Calculated properties

With GLLB-SC, we obtain for SiGe in P3m1 (at 3 GPa) a calculated min. direct gap of 1.235 eV.
With LDA, we obtain for HgAgCuSiTe4 in I-4, no. 82 a bulk modulus B of 56 GPa.
With PBEsol, we obtain for NiTiSi in P4/nmm, no. 129 (on the lattice of ZrNiSi) a calculated bandgap of 0.00 eV.
With LDA, we obtain for MgHfRuCu in F-43m a volume of 15.1 Å³/atom.
With r²SCAN+D3(BJ), we obtain for NbVPt8 in Cmmm a heat of formation of -0.37 eV/atom.
With PET-OMat-S (machine-learned potential), we obtain for Ga5FeLa in P4/mmm, no. 123 (remark: not the ground state) an elastic constant C44 of 53.77 GPa, a Poisson's ratio (Hill) of 0.222, a longitudinal sound velocity vl (polycrystalline) of 4.547 km s⁻¹, a polycrystalline shear wave velocity of 2.718 km s⁻¹ and a θD from elastic constants of 335.0 K.
With OFR2, we obtain for Hf2CS in R-3m an electronic density of states near the Fermi level (within about 0.2 eV) of 0.309 states/eV per atom and a mean Fermi velocity ⟨vF⟩ of 4.058 10⁵ m/s.
Calculations on Na3F2Cl in P-3m1, no. 164 with PBEsol yield a lowest optical-branch frequency at the BZ center (negative for an imaginary mode) of 105.4 cm-1, an average high-frequency dielectric constant of 2.199, a n∞ (orientational average) of 1.483 and an extraordinary minus ordinary refractive index of -0.025.
With MACE-MPA-0 (machine-learned potential), we obtain for Ga3AlZn4P4O4 in P1, no. 1 a Hill shear modulus of 36.19 GPa, an isotropic Young's modulus in the Voigt–Reuss–Hill (VRH) scheme of 96.34 GPa, a Γ-point frequency of the computational cell's topmost phonon branch of 593.7 cm-1, an E_mix (ref. ZnGaPO and ZnAlPO, both Pca21) of 0.983 meV/atom, a Poisson's ratio (Hill) of 0.331 and a longitudinal sound velocity vl (polycrystalline) of 5.652 km s⁻¹.
With HSE06, we obtain for NiMgO2 in Pmmm, no. 47 (-4.5% uniaxial strain along [001], other dimensions held) a calculated bandgap of 4.68 eV.
Calculations on Cd3GeN in Pm-3m with HSE06 yield an electronic density of states near the Fermi level (within about 0.2 eV) of 0.386 states/eV per atom.
With PET-MAD-S 1.6 (machine-learned potential), we obtain for NiAs-type MgTe in P63/mmc a volume of 26.3 Å³/atom. Measurements on MgTe (P63mc) find a volume of 33.00 Å³/atom (diffraction).
Calculations on zinc-blende beryllium selenide (+3.38% shear strain between [001] and [110]) with r²SCAN-L yield an E_strain of 4.160 meV/atom and a shear component of the stress tensor of 2.295 GPa.
Calculations on Ag2B2SeTe3 in C2 with HSE06 yield a calculated bandgap of 1.79 eV.
Calculations on Co9Ti2Ta in P-3m1, no. 164 with r²SCAN+rVV10 (remark: doubtful: the cell and its end members may not have kept one structure) yield an E_mix (ref. TiCo3 and TaCo3, both Pm-3m) of 62.39 meV/atom.
Calculations on HfSnS4 in C2/m with r2SCAN (remark: doubtful: it includes the strain energy of another functional's geometry) yield a heat of formation of -1.11 eV/atom.
With PBEsol, we obtain for Ga2Ni3Fe3 in Fmmm, no. 69 (remark: doubtful: it relaxed to a cell whose proportions differ from the given one's by over 8%) a bulk modulus B of 194 GPa.
Calculations on beryllium telluride (BeTe) in F-43m, no. 216 (+6.75% shear strain between [110] and [001]) with DD-RSH-CAM yield a calculated bandgap of 2.55 eV. In the lab, unstrained BeTe (zinc blende, F-43m) shows a band gap of 2.8 eV (300 K, indirect, optical reflection).
With PET-OMAD-S+D3(BJ) (machine-learned potential), we obtain for SrBaKRbI6 in R3, no. 146 a heat of formation of -1.92 eV/atom.
With TM, we obtain for scandium aluminate (ScAlO3) in R-3, no. 148 (on the lattice of GaAlO3) a calculated min. direct gap of 4.855 eV.
Calculations on L10 MnPd in P4/mmm (-1.5% uniaxial strain along [110]) with PBEsol+DMFT yield a highest long-lived on-site d-electron moment in the paramagnetic (PM) phase of 3.972 Bohr magnetons and a maximum short-time (τ = 0) d-shell moment of 4.050 Bohr magnetons.
Calculations on wurtzite H4NF with PBEsol yield an elastic constant C33 of 44.71 GPa, an elastic constant C44 of 5.21 GPa, a Poisson's ratio (Hill) of 0.417, a longitudinal sound velocity vl (polycrystalline) of 6.381 km s⁻¹, a polycrystalline shear wave velocity of 2.409 km s⁻¹ and a θD from elastic constants of 379.0 K.
With MACE-MPA-0 (machine-learned potential), we obtain for Cu4NiCo in P4/mmm, no. 123 a heat of formation of 0.07 eV/atom.
With PBEsol, we obtain for AgAuPtY in I-4m2, no. 119 (+1% uniaxial strain along [001], other dimensions held) a lowest optical-branch frequency at the BZ center (negative for an imaginary mode) of 90.92 cm-1.